Computed values

crystal  space group  case  functional  remark  result  experiment
orthorhombic Mo2WNbS8  Pmm2  -  r2SCAN  -  electronic density of states near the Fermi level (within about 0.4 eV) 0.212 states/eV per atom  -
monoclinic ordered MgS0.5Se0.5  Cm  -  PBE  -  calculated band gap Eg 2.9 eV  -
orthorhombic Zr2HfSiO8  Pmm2  -  PBE  -  hole effective mass (harmonic mean over directions) 1.291 m₀  -
Ba3HfTi2O9  Cmmm  -  PBE  -  hole effective mass (harmonic mean over directions) 1.222 m₀  -
tetragonal Ti3Ag2La2O10  I4/mmm  -  LDA  -  mean atomic volume 12 Å³/atom  volume = 12.43 Å³/atom (diffraction)
orthorhombic SnCsI2Br  Imma  Imma ordering  PBE0@PBE  -  calculated band gap Eg 1.3 eV  SnCsI2Br (phase not stated): optical gap = 1.37 eV (Tauc plot)
W3Ag  P2/m  -2% uniaxial strain along [010]  PET-OMat-S (machine-learned potential)  -  mean atomic volume 16 Å³/atom  -
2H-WSSe  -  -2% (0001) biaxial strain  r2SCAN  -  calculated band gap Eg 1.0 eV  WSSe (P3m1): optical gap = 1.84 eV (film, 1 layer, photoluminescence band centre)
monoclinic GeBiSbTe4  C2/m  +0.5% (010) biaxial strain  PBEsol  doubtful: the average over energy may be far from the value at the Fermi level itself, and can even change the other way  electronic density of states near the Fermi level (within about 0.4 eV) 0.442 states/eV per atom  -
monoclinic TaAsO  P2_1/c  -  AM05  -  electronic density of states near the Fermi level (within about 0.4 eV) 0.422 states/eV per atom  -
cubic ordered Mg0.75Hg0.25Te  P-43m  external pressure of 2 GPa  PBEsol  doubtful  lattice parameter a 6.356 angstrom  -
tetragonal ordered Sc0.5Al0.5N  P4/mmm  +1.6% (110) biaxial strain  r2SCAN  -  hole effective mass (harmonic mean over directions) 0.329 m₀; ΔE vs. the undeformed cell 6.729 meV/atom; half-trace of the in-plane stress tensor (compression negative) 6.794 GPa  -
α-Ga4GeO8  -  -  PBE+D3(BJ)  doubtful  hole effective mass (harmonic mean over directions) 3.157 m₀  -
MoPI  P-6m2  at 3 GPa  PBE+D3(BJ)  -  change in cell volume -3.955 %  -
β-NaS  -  under uniaxial strain of -0.5% in the [0001] direction  revPBE  -  calculated min. direct gap 1.347 eV  -
trigonal SiAl2  P-3m1  cell parameters taken from GaAl2  PBE  -  ⟨dNN⟩ 2.867 angstrom; ⟨d⟩ from the Si site to its 12 NNs 2.872 angstrom  -